Computed values

| Compound | Symmetry | Functional | ΔHf [eV atom⁻¹] | experiment |
|---|---|---|---|---|
| alpha-CaB4O7 | - | PBEsol | -2.69 | formation enthalpy = -798.3 kcal/mol (298 K, crystalline) |
| α-Sn2Pd | - | optB86b-vdW | -0.39 | formation enthalpy = -150 kJ/mol (at 300 K, by direct drop calorimetry) |
| TbMnO3 | Pnma | revPBE | -2.50 | - |
| V5Ge3 | No. 140 | vdW-DF-cx | -0.43 | formation enthalpy = -331.8 kJ/mol (tetragonal, 298 K) |
| orthorhombic perovskite ZrSrO3 | No. 62 | PBE+D3 | -3.38 | formation enthalpy = -3.6634 eV/atom (298 K) |
| Th3P4-type Zr3N4 | - | vdW-DF3-opt2 | -1.76 | - |
| In5RhCe | No. 123 | PBEsol | -0.46 | - |
| CrF2 | No. 14 | optB88-vdW | -2.41 | formation enthalpy = -181 kcal/mol (single crystal, 298 K) |
| Ba5B3O9F | No. 62 | HSE06 | -3.00 | - |
| orthorhombic OsB2 | - | HSE06, corrected for spin-orbit coupling | -0.26 | - |
| L12 Rh3Hf | - | r²SCAN+rVV10 | -0.78 | - |
| ThCr2Si2-type BaPd2As2 | I4/mmm | r²SCANh | -0.86 | - |